Computed values

* hcp Co (P63/mmc), spins up-up-down-down: DFT (LDA) DOS within ~0.4 eV of E<sub>F</sub> 1.869 states/eV per atom, largest atomic spin magnetic moment 0.999 μB, energy relative to the state initialized with parallel spins 84.93 meV per Co atom; vs measured: Co (P63/mmc): ordered moment 1.71 μB (powder, for Co)
* PbZnKCs (Ama2, no. 40): DFT-HSE06 calculated smallest direct gap 0.708 eV
* Sn<sub>2</sub>LiCl<sub>5</sub> (P1, no. 1), under biaxial strain of +3% in the (001) plane: HSE12 calculated smallest direct gap 3.541 eV
* BiMnO<sub>3</sub> (Pm-3m, no. 221): DFT-PBEsol DOS within ~0.2 eV of E<sub>F</sub> 0.306 states/eV per atom, spin polarisation in the vicinity of the Fermi level -30.25 %, largest atomic spin magnetic moment 3.131 μB; vs measured: BiMnO3 (monoclinic perovskite, C2): ordered moment 3.2 μB (for Mn, 20 K, neutron powder diffraction)
* C<sub>12</sub>H<sub>8</sub>O<sub>4</sub>S<sub>4</sub> (C222<sub>1</sub>, no. 20), under biaxial strain of +1.2% in the (001) plane: r²SCAN+D3(BJ)-ATM average volume per atom 11 A^3/atom; vs measured: unstrained C12H8O4S4 (C2221): volume 11.22 Å³/atom (293 K, diffraction)
* VNbTi<sub>2</sub>Si<sub>4</sub> (Pmmm, no. 47), -4.5% biaxial (010) strain at constant perpendicular cell length: DFT-HSE06 DOS within ~0.2 eV of E<sub>F</sub> 0.286 states/eV per atom
* B-Ta2O5 (C2/c): TPSS calculated smallest direct gap 3.448 eV; vs measured: Ta2O5 (Amm2): band gap 4.0 eV (powder, diffuse reflectance)
* PtFe<sub>7</sub> (Pmmm, no. 47), constrained to the Fe<sub>7</sub>Ni lattice: DFT-PBEsol aggregate compressional wave velocity V<sub>P</sub> 5.935 km/s, polycrystalline transverse sound velocity 3.017 km/s, Debye temperature (elastic) 453.0 K
* vacancy-ordered double perovskite cesium tin(IV) chloride: GW (G0W0@PBE) calculated bandgap energy 5.2 eV; vs measured: optical gap 4.4 eV (cubic vacancy-ordered perovskite, powder, optical absorption)
* RuCoYGe<sub>2</sub> (I-4m2, no. 119): DFT-r2SCAN DOS within ~0.2 eV of E<sub>F</sub> 0.405 states/eV per atom
* NbOBrI<sub>2</sub> (C2/m, no. 12), under biaxial strain of -1% in the (010) plane: HSE06+D3(BJ) calculated smallest direct gap 1.479 eV
* CrTaTi<sub>2</sub> (P4/mmm, no. 123): DFT-PBEsol ΔE<sub>f</sub> 0.1 eV atom⁻¹
* ZrLa<sub>2</sub>O<sub>2</sub> (I4/mmm, no. 139): DFT (LDA) DOS within ~0.2 eV of E<sub>F</sub> 1.562 states/eV per atom
* Rh<sub>4</sub>VMn<sub>3</sub> (Im-3m, no. 229): PBEsol+DMFT largest long-lived d-shell local moment in the paramagnetic state 3.798 μB, maximum equal-time d-shell moment 3.922 μB
* In<sub>2</sub>Ni<sub>5</sub> (Cccm, no. 66), under biaxial strain of -1.5% in the (001) plane: DFT-HSE06 average volume per atom 13 A^3/atom
* VCu (P4/mmm): MACE-MPA-0 (machine-learned potential) stiffness matrix element C11 233.3 GPa, stiffness matrix element C12 79.10 GPa, stiffness matrix element C13 114.2 GPa, stiffness matrix element C33 224.2 GPa, stiffness matrix element C44 107.4 GPa
* AlIrF<sub>6</sub> (R-3, no. 148): r²SCAN+SOC calculated smallest direct gap 2.568 eV
* WCo3Ni4 (I4/mmm): DFT-r2SCAN (remark: doubtful: it includes the strain energy of another functional's geometry) ΔE<sub>f</sub> 0.0 eV atom⁻¹
* NbPtS2Se2 (Pm), at 4 GPa: PBEsol+DMFT largest long-lived d-shell local moment in the paramagnetic state 0.156 μB, maximum equal-time d-shell moment 1.686 μB, quasiparticle mass enhancement factor m*/m<sub>b</sub> 1.065
* PdNiCo<sub>2</sub> (P2<sub>1</sub>/m, no. 11), constrained to the Co<sub>2</sub>NiCu lattice: DFT-PBEsol DOS within ~0.2 eV of E<sub>F</sub> 1.017 states/eV per atom, spin polarisation in the vicinity of the Fermi level -69.50 %, largest atomic spin magnetic moment 1.711 μB
* CuCo5 (Cmmm), +2.25% biaxial strain in the (100) plane, other dimensions held: DFT (LDA) net magnetic moment μ 1.3 μB/atom
* Ac<sub>2</sub>SeTeH<sub>2</sub> (P-3m1, no. 164): DFT-PBEsol Debye temperature (elastic) 269.6 K
* ordered Hf<sub>2</sub>Fe<sub>2</sub>CuRhAl<sub>0.5</sub>In<sub>1.5</sub> (Fmm2, no. 42): PBEsol+DMFT largest long-lived d-shell local moment in the paramagnetic state 0.795 μB, maximum equal-time d-shell moment 1.837 μB, quasiparticle mass enhancement factor m*/m<sub>b</sub> 1.881
* BaBi2O4 (R-3m): MACE-MPA-0+D3(BJ) (machine-learned potential) ΔE<sub>f</sub> -1.8 eV atom⁻¹
* CdNiY<sub>2</sub> (P2<sub>1</sub>/m, no. 11): DFT-PBEsol average volume per atom 22 A^3/atom
* ordered Zr<sub>0.5</sub>Ti<sub>1.5</sub>CoPb (Pm, no. 6): r²SCAN+rVV10 DOS within ~0.2 eV of E<sub>F</sub> 0.742 states/eV per atom
* Al<sub>5</sub>NiMn<sub>4</sub> (P4/mmm, no. 123): PBEsol+DMFT largest long-lived d-shell local moment in the paramagnetic state 2.547 μB, maximum equal-time d-shell moment 2.959 μB
* bromoform (CHBr<sub>3</sub>) (P6<sub>3</sub>, no. 173), at a pressure of 8 GPa: PBE0 calculated smallest direct gap 5.304 eV
* Cl (chlorine) (P2<sub>1</sub>/c, no. 14): DD-r²SCANH calculated smallest direct gap 4.282 eV
* FeNi (P4/mmm), on the lattice of FePt: DFT (LDA) DOS within ~0.2 eV of E<sub>F</sub> 0.832 states/eV per atom, average Fermi velocity 3.951 10⁵ m/s, spin polarisation in the vicinity of the Fermi level -58.82 %, largest atomic spin magnetic moment 2.734 μB; vs measured: unstrained FeNi (alloy, Fm-3m): ordered moment 2.6 μB (for Fe, neutron diffuse scattering)
* CS<sub>2</sub> (carbon disulfide) (P4<sub>2</sub>/mnm, no. 136): rVV10 ΔE<sub>f</sub> 0.1 eV atom⁻¹
* MnLaSbO<sub>6</sub> (P312, no. 149): HISS (remark: doubtful) electron effective mass m* 1.91 m0